Calculated properties

Formula, Symmetry, Case, Method, Remark, Result, experimental value
CTe2, Pbcn, +0.8% biaxial strain in the (001) plane, r²SCAN+D3(BJ), doubtful, electron effective mass m* 0.74 m_0, -
Zn5HgSe4Te2, P31m, -, HSE, -, calculated density 5.848 g cm⁻³; average nearest-neighbor distance 2.516 Å; lattice parameter a 7.239 Å; lattice parameter c 6.874 Å; mean distance between the mercury site and the 4 closest atoms 2.689 Å, -
cobalt gallium germanide Co4Ga3Ge, R-3m, -, GGA-PBEsol, -, bulk elastic modulus 195 GPa, -
Ni3Mg, I4/mmm, -, TM, -, net spin moment 0.33 μB/atom, -
Hf2ZrTaW4Si4, Amm2, -, MS-B86bl, -, enthalpy of formation -0.37 eV per atom, -
Pt2VSSe5, Cm, -, rev-vdW-DF2, -, average volume per atom 20.5 Å^3/atom, -
KP6, Pm-3m, -, r²SCAN, doubtful, density of electronic states g(E) within roughly 0.2 eV on either side of the Fermi level 0.289 states/eV per atom, -
intermetallic NbTa2W5, Pm, -, GGA-PBEsol, -, enthalpy of formation -0.08 eV per atom, -
gadolinium tantalum oxide GdTaO4, P2/c, -, HSE12s, -, net spin moment 1.17 μB/atom, "GdTaO4 (C2/c): saturation moment per atom = 1.147 μB (powder, saturating magnetisation at 2 K and 9 T)"
cadmium zinc telluride CdZnTe2, Pna21, -, GGA-PBEsol, -, average volume per atom 30.9 Å^3/atom, -
Ag2CeN2, P-3m1, -, MACE-MPA-0 (machine-learned potential), -, average volume per atom 15.8 Å^3/atom, -
CS2, P42/mnm, -, PBEsol+D3, doubtful, hole conductivity effective mass (directional harmonic mean) 1.094 m_0, -
Ca2Au2Cd3, C2/m, -, GGA-PBEsol, -, enthalpy of formation -0.53 eV per atom, -
Sc3VFe4, R-3m, -, GGA-PBEsol, -, enthalpy of formation -0.12 eV per atom, -
hafnium tin sulfide HfSn2S6, C2/m, -, rev-vdW-DF2, -, enthalpy of formation -0.88 eV per atom, -
intermetallic Ta8Cr, I4/mmm, -, DFT-LDA, -, average volume per atom 16.5 Å^3/atom, -